Computed values

crystal & space group & method & formation energy [eV per atom] & lab value \\
\hline
Ba5O4 & I4/m & DFT-r2SCAN & -2.39 & - \\
Zn2SnSiN4 & Pmn21 & DFT-HSE06 & -0.41 & - \\
Ga$_{2}$Sm & P6/mmm & r²SCAN+rVV10 & -0.82 & formation enthalpy -221.1 kJ/mol, or -0.7638 eV/atom (high-temperature direct synthesis calorimetry) \\
Ti$_{11}$Ba$_{2}$O$_{24}$ & P-1 & DFT-HSE06 & -3.18 & - \\
AlRu$_{4}$Sc$_{3}$ & Pmmm & DFT-r2SCAN & -0.59 & - \\
In$_{8}$Mg$_{15}$CaP$_{8}$N$_{32}$ & P1 & r²SCANh & -0.87 & - \\
Ga & Cmce & DFT-r2SCAN & 0.00 & - \\
InBiBa$_{2}$S$_{5}$ & Cmc2$_{1}$ & DFT-r2SCAN & -1.49 & - \\
ZrPbO$_{3}$ & I4/m & DFT-r2SCAN & -2.65 & - \\
Ca4HfN4 & P-1 & DFT-HSE06 & -1.16 & - \\
Ca5Ge2N6 & C2/c & r²SCAN+rVV10 & -0.98 & - \\
Cu$_{4}$Sr$_{3}$Ge$_{4}$ & Immm & DFT-r2SCAN & -0.44 & - \\